DFT results

[MACE-MPA-0 (machine-learned potential)] Ag3Zn5 (Cmmm, orthorhombic) (remark: doubtful: it relaxed to a cell whose proportions differ from the given one's by over 8%): bulk modulus B = 76 GPa
[PET-OMat-S+D3(BJ) (machine-learned potential)] 2H-WSe2, sheared by +3% between the [11-20] and [0001] axes: isotropic average of the lattice thermal conductivity tensor at 300 K = 33.20 W m-1 K-1, κ_lat ⊥ c at 300 K = 48.83 W m-1 K-1, c-axis component of the lattice thermal conductivity tensor at 300 K = 1.960 W m-1 K-1, mean κ_lat of the monoisotopic crystal at T = 300 K = 36.03 W m-1 K-1; vs measured: unstrained WSe2 (P63/mmc): thermal conductivity = 2 W/(m K) (along c, bulk), thermal conductivity = 40 W/(m K) (in the basal plane, 295 K, time-domain thermoreflectance)
[HSE06 hybrid DFT] In2Ga5N7 (R3m, rhombohedral): calculated Eg = 1.37 eV
[r2SCAN+rVV10] TlNiF6 (R-3): ΔEf = -1.96 eV atom⁻¹
[optB86b-vdW] HfPt2S4Se2 (P-3m1, trigonal) (remark: without LO-TO splitting): highest Γ-point phonon frequency = 321 1/cm
[HSE06 hybrid DFT] B4PAsSb2 (Pmm2, orthorhombic): calculated Eg = 0.86 eV
[HISS] Sr2AuBiO6 (C2/m, monoclinic): calculated Eg = 3.67 eV
[r2SCAN meta-GGA] SrLa2TiO6 (R-3): lowest Γ-point phonon frequency excluding acoustic modes (imaginary reported as negative) = 99.74 1/cm, orientationally averaged electronic relative permittivity εr,∞ = 4.620, long-wavelength refractive index n∞ averaged over polarisation directions = 2.149, optical anisotropy Δn (ne − no) = -0.030
[GGA-PBEsol] SnNiSb (F-43m): ΔEf = -0.14 eV atom⁻¹
[GGA-PBEsol] WGe5C6 (C222, orthorhombic), at p = 6 GPa: electronic DOS in a window of about ±0.4 eV centered on the Fermi energy = 0.324 states/eV per atom
[GGA-PBEsol] Rb2Pd3Se4 (Fmmm, orthorhombic), at the lattice parameters of Cs2Pd3Se4: lowest Γ-point phonon frequency excluding acoustic modes (imaginary reported as negative) = 39.22 1/cm
[HSE06+BSE] HP1-SiS2, at p = 2 GPa: n_BSE(589 nm) = 2.377
[PET-OMAD-S (machine-learned potential)] Sb4GaNAs4 (I-4, tetragonal): Hill-averaged shear modulus GH = 11.21 GPa, VRH Young's modulus = 31.02 GPa, elastic stiffness constant C11 = 57.46 GPa, elastic stiffness constant C12 = 32.77 GPa, elastic stiffness constant C13 = 35.22 GPa, elastic stiffness constant C33 = 87.63 GPa
[GGA-PBEsol] AgAuAl2O4 (P-3m1, trigonal), 2:2 superlattice: volume = 11.0 A^3/atom
[MACE-MPA-0 (machine-learned potential)] KAlSiO4 (I-4, tetragonal) (remark: without LO-TO splitting): highest Γ-point phonon frequency = 988 1/cm
[GGA-PBEsol] Ba3RaF8 (Pm-3m, cubic): hole eff. mass (directional harmonic avg.) = 2.854 m₀, Hill-averaged shear modulus GH = 25.00 GPa, VRH Young's modulus = 65.88 GPa, ω_max(Γ) of the simulation cell = 316.9 1/cm, alloy formation enthalpy from the Fm-3m parent compounds RaF2 and BaF2 = 2.431 meV/atom, Poisson's ratio νH in the Hill approximation = 0.318
[r2SCAN meta-GGA] Ti2Ge (I4/mcm) (remark: without LO-TO splitting): highest Γ-point phonon frequency = 343 1/cm
[HSE06 hybrid DFT] CaLa2Hg3 (P4/mmm, tetragonal): ΔEf = -0.59 eV atom⁻¹
[MACE-MPA-0 (machine-learned potential)] YNbO4 (C2/m, monoclinic): E − E(I41/a) = 71.69 meV/atom
[optB88-vdW] RuRhP (F-43m, cubic): volume = 14.5 A^3/atom
[GGA-PBEsol] Na3MnH6 (R-3, rhombohedral), -2.4% (11-20) biaxial strain: calculated Eg = 0.00 eV
[GGA-PBEsol] In2Ga4AlN7 (Imm2): calculated Eg = 0.81 eV
[GGA-PBEsol] HfNb3PdIn (P1, triclinic) (remark: without LO-TO splitting): highest Γ-point phonon frequency = 228 1/cm
[GGA-PBEsol] Ra2LaSbO6 (R-3, rhombohedral), uniaxially strained by +1.5% along [11-20]: static relative permittivity = 26.2